Calculated properties

* NbSe5 (Cmcm): rev-vdW-DF2 cell volume per atom 24.8 Å³ per atom
* zirconium digermanide (Cmcm): DFT (r2SCAN) cell volume per atom 18.2 Å³ per atom [observed: volume 17.78 Å³/atom (diffraction)]
* BSCl (P6_3mc): r2SCAN+rVV10 cell volume per atom 16.7 Å³ per atom
* Ba2MnO3 (C2/c): r2SCAN+U cell volume per atom 17.8 Å³ per atom [observed: Ba2MnO3 (Cc): volume 17.88 Å³/atom (diffraction)]
* Tb2BeAl2B7 (Amm2): DFT (r2SCAN) cell volume per atom 10.6 Å³ per atom
* Cs6CdIn6Sn6 (R-3): DFT (r2SCAN) cell volume per atom 41.8 Å³ per atom
* Ca4BiO4 (I4/mmm): rev-vdW-DF2 cell volume per atom 16.1 Å³ per atom
* Al4Si3O12 (Pmma): hybrid DFT (HSE06) cell volume per atom 9.4 Å³ per atom
* Y4Al2O (I4/mmm): DFT (r2SCAN) cell volume per atom 24.1 Å³ per atom
* TmCuAsO (P4/nmm): DFT (r2SCAN) cell volume per atom 15.8 Å³ per atom
* In2SbTe (R-3m): DFT (r2SCAN) cell volume per atom 29.0 Å³ per atom
* Na2Sn2O3 (I213): r2SCAN+rVV10 cell volume per atom 16.1 Å³ per atom